* ordered Mg<sub>0.5</sub>Hg<sub>0.5</sub>Te in R3m, rhombohedral: MS0 volume per atom 34.1 Å3/atom
* Ga<sub>2</sub>AgNaTe<sub>4</sub> in I-4, tetragonal: AM05 Voigt–Reuss–Hill shear modulus 10.07 GPa, Hill Young's modulus E<sub>H</sub> 27.44 GPa, highest Γ-point phonon frequency of the simulation cell 202.8 cm-1, Poisson's ratio (Hill) 0.362, speed of sound (longitudinal, polycrystalline) 3.063 km s⁻¹, polycrystalline transverse sound velocity 1.426 km s⁻¹
* Zn<sub>3</sub>CdSeTe<sub>3</sub> in R3m, rhombohedral: Stillinger-Weber (force field) Voigt–Reuss–Hill shear modulus 25.20 GPa, Hill Young's modulus E<sub>H</sub> 66.22 GPa, stiffness matrix element C11 102.1 GPa, stiffness matrix element C12 47.12 GPa, stiffness matrix element C13 36.85 GPa, stiffness matrix element C33 89.76 GPa
* LaH<sub>2</sub>I in P-3m1, trigonal: PET-MAD-S 1.6+D3(BJ) (machine-learned potential) K<sub>0</sub> 30 GPa
* In2Al5As6Sb in R3m: r²SCAN volume per atom 25.2 Å3/atom
* PtPd<sub>5</sub>Ta<sub>4</sub> in Cmmm, orthorhombic: r²SCAN mean bond length at the Pt site for 12-fold coordination 2.837 Å
* Zn<sub>5</sub>CdSTe<sub>2</sub>Se<sub>3</sub> in Cm, monoclinic: HSE volume per atom 25.4 Å3/atom
* 8H-carborundum: HSE (remark: doubtful: a label or description may not fit the structure that was computed; without LO-TO splitting) highest optical phonon frequency at Γ 980 cm-1; vs observed: SiC (3C (zinc blende), F-43m): highest zone-centre phonon = 797.5 cm⁻¹ (292 K, FTIR reflectance)
* MgBaSe<sub>2</sub> in Cmcm, orthorhombic, using the BaMgS<sub>2</sub> cell parameters: HSE theoretical E<sub>gap</sub> 2.57 eV
* PbCoNb in F-43m, cubic: DD-PBE0 theoretical E<sub>gap</sub> 1.12 eV
* ScMg6Y in P4/mmm: PET-MAD-S 1.6 (machine-learned potential) stiffness matrix element C44 38.34 GPa, Poisson's ratio (Hill) 0.329, speed of sound (longitudinal, polycrystalline) 5.095 km s⁻¹, polycrystalline transverse sound velocity 2.572 km s⁻¹, θ<sub>D</sub> from the mean sound velocity 296.1 K
* SnBi<sub>2</sub>CaO<sub>6</sub> in R3, rhombohedral: HSE12 lowest optical-branch frequency at the BZ center (negative for an imaginary mode) 77.60 cm-1